Crystal & Symmetry & Theory & Bulk modulus [GPa] & measured \\
\hline
rock-salt ScN & Fm-3m & WC & 214 & bulk modulus 221 GPa (powder, synchrotron XRD in a diamond anvil cell to 53.9 GPa) \\
MoNb & Imma & DFT-PBE & 215 & - \\
GaTlPAs & Pmm2 & DFT-PBEsol & 62 & - \\
Al$_{4}$PAs$_{2}$Sb & Pmm2 & PET-OMat-S (machine-learned potential) & 65 & - \\
B4 ZnO & - & MACE-MPA-0 (machine-learned potential) & 131 & bulk modulus 143 GPa (wurtzite) \\
Al$_{3}$NP$_{2}$ & P3m1 & MACE-MPA-0 (machine-learned potential) & 100 & - \\
In$_{3}$GaAs$_{3}$Bi & Amm2 & PET-OMat-S (machine-learned potential) & 42 & - \\
ScYLa$_{2}$O$_{6}$ & Pm & DFT-PBE & 58 & - \\
FeCoB2 & I-4m2 & PET-OMat-S (machine-learned potential) & 269 & - \\
NaSn2AsBr2 & P-6m2 & SevenNet-l3i5 (machine-learned potential) & 27 & - \\
ordered CdTe$_{0.25}$Se$_{0.75}$ & P$\bar{4}$3m & PET-OMAD-S (machine-learned potential) & 47 & - \\
ordered Sn$_{0.25}$Si$_{0.75}$ & Cmcm & PET-OMat-S (machine-learned potential) & 69 & - \\